compound & space group & system & experimental value & functional & remark & result \\
\hline
Cs2NaInF6 & Fm-3m & - & - & revPBE0 & without LO-TO splitting & highest optical phonon frequency at Γ 465 cm^-1 \\
SrNiC & P42/mmc, #131 & - & - & DFT (PBEsol) & - & average volume per atom 17.4 A^3/atom \\
TaNb2Mo3 & P4/mmm, #123 & - & - & LDA+SOC & doubtful: it includes the strain energy of another functional's geometry & E_form -0.13 eV/atom \\
ordered Cd0.25Hg0.25Zn0.5S & Cm, #8 & +1.5% [010] uniaxial strain, lateral dimensions fixed & - & r2SCAN meta-GGA & - & E_strained − E_unstrained 1.514 meV atom⁻¹; tension-positive uniaxial stress 1.425 GPa \\
rhombohedral Bi2Te3 & R-3m & - & highest zone-centre phonon = 133 cm⁻¹ (rhombohedral, 300 K, Raman) & GFN1-xTB (tight binding) & without LO-TO splitting & highest optical phonon frequency at Γ 176 cm^-1 \\
Ca2Bi2AlBO8 & Cm, #8 & - & - & r2SCAN-L & doubtful & effective mass of electrons 1.04 mₑ \\
3R-silver gallium oxide & - & [11-20]–[0001] shear strain: +4.5% & unstrained AgGaO2 (3-layer polytype, R-3m): band gap = 2.5 eV (powder, diffuse reflectance) & DD-PBE0 & - & calculated bandgap energy 2.14 eV \\
CuCd2 & Fm-3m, #225 & - & - & r2SCAN-L & - & average volume per atom 20.6 A^3/atom \\